Simulation summary

SnS (tin monosulfide) (space group Pnma, No. 62) / DFT-PBE / mean atomic volume: 26 Å³ per atom [measured: volume 24.19 Å³/atom (diffraction)]
PbTi3 (0001) (space group P6_3/mmc, No. 194), 7.0 Å slab / rSCAN / N(E) within ~0.2 eV of EF: 1.829 states/eV per atom
ordered Ge0.25Si0.75 (001) (space group P2/m, No. 10), film thickness: 13.5 Å, termination: H / DFT-PBE / computed VBM–CBM gap: 0.7 eV
CuCrSe2 (copper chromium diselenide) (space group R3m, No. 160), Co_Cu, 14.3% Co doping / DFT (LDA) / N(E) within ~0.4 eV of EF: 0.399 states/eV per atom / near-EF spin polarization: 13.22 % / total spin moment ms of the cell: 22.93 μB / largest local magnetic moment (spin contribution): 3.015 μB
HfZrO4 (space group P21/c) / DFT-PBE (remark: doubtful: it includes the strain energy of another functional's geometry) / E_form: -3.4 eV/atom
ordered GaSe0.5S0.5 (space group P-6m2, No. 187), Sb_Se, 1/8 substitution / DFT (LDA) (remark: doubtful: it includes the strain energy of another functional's geometry) / ΔE_sub: 2.1 eV
MgCu2ZrC2 (space group P4/mmm, No. 123) / DFT-r2SCAN / N(E) within ~0.4 eV of EF: 0.455 states/eV per atom
KRbHg7 (space group P3m1) / DFT-PBEsol / N(E) within ~0.4 eV of EF: 0.356 states/eV per atom / ΔH_mix relative to Rb2Hg7 (P-3m1) and K2Hg7 (P-3m1): 1.330 meV per atom / highest Gamma-point phonon wavenumber of the calculated cell: 158.2 cm-1
SbAs7 (space group Pm), Si substituting for As (site 7 of 7), 1 in 28 / DFT (LDA) (remark: doubtful: it includes the strain energy of another functional's geometry) / ΔE_sub: 0.2 eV
Mo5B2Si (space group Fmmm, No. 69), Ge_Si, 1/4 substitution / DFT-PBEsol / unit-cell edge length a: 8.501 Å / b: 8.508 Å / unit-cell parameter c: 11.04 Å / mean dopant–neighbour distance over the 10 closest atoms: 2.622 Å / relative change in volume per atom: 0.515 %
ZrTiNbN3 (space group Imm2, No. 44), neutral Ti_Zr, 30-atom supercell / DFT-PBEsol / N(E) within ~0.4 eV of EF: 0.411 states/eV per atom
L12 MnPt3 (111) (space group Pm-3m, No. 221), 11.2 Å slab / DFT-PBEsol / average nearest-neighbour interatomic distance: 2.706 Å / height difference between the highest and lowest nuclei in the film: 8.977 Å / shortest interatomic contact: 2.680 Å
TiPdZn2 (space group P4/mmm, No. 123), In_Zn, 6.25% In doping / DFT-PBEsol / unit-cell edge length a: 3.016 Å / unit-cell parameter c: 6.428 Å / mean dopant–neighbour distance over the 13 closest atoms: 2.850 Å / relative change in volume per atom: 1.565 %
ZrHfS2Se2 (space group P-3m1, No. 164), neutral H_i, 24-atom simulation cell, with respect to the elemental phases / DFT-r2SCAN (remark: doubtful: it includes the strain energy of another functional's geometry) / energy of formation: 0.9 eV
Si8Ge6SnC (space group Cm, No. 8) / PET-OMAD-S (machine-learned potential) / VRH shear modulus G: 47.82 GPa / VRH-averaged elastic modulus E: 120.1 GPa / highest Gamma-point phonon wavenumber of the calculated cell: 604.0 cm-1 / ΔH_mix relative to Si4Ge3Sn (Pm) and Si4Ge3C (Pm): 13.79 meV per atom
ordered Mg0.5Cd0.5Te (space group P3m1, No. 156), neutral Vac_Cd, 36-atom simulation cell, with respect to the elemental phases / MACE-MPA-0 (machine-learned potential) / energy of formation: 1.5 eV
Sb2Se3, I substituting for Se (site 1 of 3) in a sheet, 8.33% I / WC (remark: doubtful) / conduction band minimum below the vacuum level: 4.3 eV
NaZnAs (space group P4/nmm, No. 129), Ga_Zn, 1/8 substitution / DFT-PBEsol (remark: doubtful) / ΔE_sub: 0.5 eV
HfGe5N8 (space group I-4, No. 82), neutral Vac_N (next to 2 Ge and 1 Hf), 28-atom supercell / DFT-PBE (remark: doubtful: the moment doesn't fit the electron count, so bands are partly filled on this k-mesh) / computed largest gap near EF: 0.671 eV / computed ε(lowest unoccupied) − ε(highest occupied): 0.000 eV
HfCoNiSi2 (space group C2/m, No. 12) / WC / E_form: -0.8 eV/atom
TiCl3, Sn substituting for Ti in a sheet, 12.5% Sn / RPBE / ionization energy: 5.1 eV
MoSi2-type Hf2Cu (space group I4/mmm), neutral Hf-on-Cu antisite, 27-atom cell, Hf-rich / DFT-r2SCAN / energy of formation: 2.3 eV
NaBiF4 (sodium bismuth fluoride) (space group R-3m, No. 166), (11-20) facet, 6.0 Å slab / DFT (LDA) / conduction band minimum below the vacuum level: 2.6 eV
Sr6GaN5 (space group P6_3/mcm, No. 193) / DFT-r2SCAN / E_form: -0.8 eV/atom